Simulation summary

We ran PBE0@PBE on WMoS4 [No. 187] ((0001) in-plane biaxial strain of +1%) and found that its theoretical VBM–CBM gap is 1.9 eV. In experiments on unstrained WMoS4 (alloy, P63/mmc), the band gap is 1.4 eV (photoluminescence at ambient conditions).
We ran PBE+D3(BJ) on indium monosulfide [No. 194] (starting from the P63/mmc structure) and found that its E_form is -0.6 eV/atom. Experimentally, InS (Pnnm) has a formation enthalpy of -33 kcal/mol (298 K).